Calculated properties

Q: What does DFT-PBEsol give for orthorhombic Al₄N₃P (space group Amm2)?
A: The density of states N(E) averaged over approximately EF ± 0.2 eV is 0.074 states/eV per atom.

Task: estimate the WC result for tetragonal Sn₂FeTaO₆ (space group P4/mmm) (remark: not the ground state).
Answer: calculated VBM–CBM gap 0.00 eV

Q: What does DFT-PBEsol give for LiBr (space group P63/mmc)?
A: The ΔEf is -1.67 eV atom⁻¹.
As measured, LiBr (cubic, Fm-3m) has a formation enthalpy of -351 kJ/mol (298 K).

Q: What does PET-OMat-S (machine-learned potential) give for Pb3SiSe (space group P3m1) (remark: without LO-TO splitting)?
A: The highest optical phonon frequency at Γ is 212 1/cm.

Task: estimate the DFT-PBE result for orthorhombic ordered SnS₀.₅Se₀.₅ (space group Pmmn).
Answer: V/N 26.3 Å3/atom

Q: What does PET-MAD-S 1.6 (machine-learned potential) give for hexagonal Hf₂N₂S (space group P6₃/mmc)?
A: The V/N is 14.2 Å3/atom.

Task: estimate the DFT-PBE result for tetragonal Rb₃SbSe₄ (space group I-42m).
Answer: V/N 48.6 Å3/atom

Task: estimate the DFT-r2SCAN result for rhombohedral Au₄SnSb (space group R3) (under 2 GPa pressure).
Answer: V/N 20.4 Å3/atom

Q: What does MACE-MPA-0 (machine-learned potential) give for tetragonal TiWN₂ (space group P4/mmm)?
A: The ΔEf is -0.90 eV atom⁻¹.

Q: What does SevenNet-0 (machine-learned potential) give for tetragonal HfCoNiSi₂ (space group I-4m2)?
A: The lowest Γ-point phonon frequency excluding acoustic modes (imaginary reported as negative) is 100.2 1/cm.

Task: estimate the DFT (LDA) result for zinc-blende Si₀.₅Ge₀.₅ (space group F-43m) (remark: doubtful: it includes the strain energy of another functional's geometry).
Answer: energy difference ΔE with respect to the P3m1 phase -11.11 meV/atom

Task: estimate the PET-MAD-S 1.6 (machine-learned potential) result for AlB2-type BaGa₂.
Answer: ΔEf -0.59 eV atom⁻¹

Q: What does DFT-PBE give for triclinic BiNbO₄ (remark: doubtful: it includes the strain energy of another functional's geometry)?
A: The ΔEf is -2.01 eV atom⁻¹.

Q: What does DFT-HSE06 give for a two-dimensional crystal of Cu₂WS₄ (uniaxial ΔL/L0 = +4% along the in-plane direction orthogonal to a shortest lattice vector)?
A: The calculated VBM–CBM gap is 2.51 eV.

Task: estimate the PET-MAD-S 1.6 (machine-learned potential) result for trigonal PbSi₂CGe₂ (space group P3m1).
Answer: Voigt–Reuss–Hill shear modulus 46.77 GPa, polycrystalline Young's modulus (Hill) 117.1 GPa, elastic constant C11 151.3 GPa, elastic constant C12 48.66 GPa, elastic constant C13 36.79 GPa and elastic constant C33 161.7 GPa

Q: What does DFT-PBEsol give for trigonal HfZrTiN₃ (space group P3m1)?
A: The V/N is 10.9 Å3/atom.

Task: estimate the DFT-PBEsol result for delta-TaN (space group Fm-3m) (remark: doubtful).
Answer: E − EWZ -150.1 meV/atom

Task: estimate the MACE-MPA-0 (machine-learned potential) result for cubic MnCoPb (space group F-43m) (remark: without LO-TO splitting).
Answer: highest optical phonon frequency at Γ 183 1/cm

Task: estimate the AM05 result for C15 ThIr₂.
Answer: ΔEf -0.80 eV atom⁻¹
When it is measured, the formation enthalpy is -234 kJ/mol (give or take 0.035, by high-temperature direct synthesis calorimetry).

Q: What does MACE-MPA-0 (machine-learned potential) give for cubic AgTe (space group Fm-3m)?
A: The V/N is 25.2 Å3/atom.
Experiment gives AgTe (Pnma) a volume of 25.74 Å³/atom (diffraction).

Task: estimate the DFT-PBEsol result for trigonal In₂Ga₃YN₆ (space group P3m1) ((0001)-plane biaxial strain: +0.75%).
Answer: strain-induced change in total energy 1.155 meV/atom and direction-averaged in-plane stress σip (positive for tension) 1.912 GPa

Q: What does DFT-PBE give for tetragonal Ba₂ZrMnO₆ (space group P4/mmm) (remark: not the ground state)?
A: The total magnetic moment per atom is 0.30 μB per atom.

Q: What does rev-vdW-DF2 give for WReSe4 (space group P-6m2)?
A: The ΔEf is -0.31 eV atom⁻¹.

Q: What does DFT-PBE give for monoclinic TaW₅N₆ (space group Cm)?
A: The calculated VBM–CBM gap is 0.00 eV.

Q: What does WC give for beta-brass (CuZn) (space group Pm-3m) (-1.2% biaxial strain in the (110) plane)?
A: The calculated VBM–CBM gap is 0.00 eV.
In the lab, unstrained CuZn (Pm-3m) shows a band gap of 0 eV (metallic, no gap).

Task: estimate the PET-OMAD-S (machine-learned potential) result for In2AlGaSb4 (space group P3m1).
Answer: ΔEf -0.08 eV atom⁻¹

Task: estimate the DFT-r2SCAN result for rhombohedral Cs₂LiScCl₆ (space group R-3m).
Answer: ΔEf -2.38 eV atom⁻¹

Q: What does HSEsol give for orthorhombic Sb₂TiAlO₆ (space group Pmm2)?
A: The calculated VBM–CBM gap is 0.00 eV.

Task: estimate the DFT-r2SCAN result for monoclinic Ag₃In₄Sb (space group Pm) (+2.25% shear, axes [100] and [010]).
Answer: density of states N(E) averaged over approximately EF ± 0.2 eV 0.345 states/eV per atom, strain-induced change in total energy 0.432 meV/atom and shear stress 0.291 GPa

Q: What does DFT (LDA) give for rhombohedral YAlN₂ (space group R-3m)?
A: The reciprocal of the direction-averaged inverse hole effective mass is 0.461 m₀, the Voigt–Reuss–Hill shear modulus is 103.7 GPa, the polycrystalline Young's modulus (Hill) is 266.1 GPa, the elastic constant C11 is 358.0 GPa and the elastic constant C12 is 140.7 GPa.

Q: What does DFT-PBE give for trigonal Pb₂GeS₂Se (space group P3m1)?
A: The reciprocal of the direction-averaged inverse hole effective mass is 0.185 m₀.

Task: estimate the r2SCAN+D3(BJ)-ATM result for monoclinic HfPtS₂Se₂ (space group P2/m).
Answer: ΔEf -1.04 eV atom⁻¹